DFT results

Calculations on the (110) surface of Nb5Se4 [I4/m] (7.0 Å film) with hybrid DFT (HSE06) yield a computed Eg of 0.00 eV. Experiment gives bulk Nb5Se4 (I4/m) a band gap of 0 eV (a metal, no gap).

With DFT-LDA, we obtain for tetragonal MnMgP(100) [P4/nmm, tetragonal] (3.7 Å film) (remark: doubtful: it includes the strain energy of another functional's geometry) a surface energy per unit area of 1.85 J/m^2.

Calculations on monoclinic Al3Cu8(100) [C2/m, monoclinic] (11.9 Å film) with vdW-DF3-opt2 yield a computed Eg of 0.00 eV.

With HSEsol+SOC, we obtain for monoclinic AuV(010) [P21/m, monoclinic] (6.9 Å film) a density of states N(E) averaged over approximately EF ± 0.2 eV of 0.469 states/eV per atom.

Calculations on tetragonal Zn2Ag2Sr(100) [P4/nmm, tetragonal] (6.7 Å film) with hybrid DFT (HSE06) (remark: doubtful) yield an electron work function of 3.38 eV.

With r2SCAN+rVV10, we obtain for rhombohedral Pb2SnFeO6 [R3, rhombohedral] a net magnetic moment μ of 0.40 Bohr magnetons per atom.

With HSE12, we obtain for the (101) surface of RhCu [I41/amd] (9.9 Å film) an electron work function of 4.90 eV.

With DFT (PBEsol), we obtain for hexagonal PtCaAs [P-6m2, hexagonal] a density of states N(E) averaged over approximately EF ± 0.4 eV of 0.435 states/eV per atom.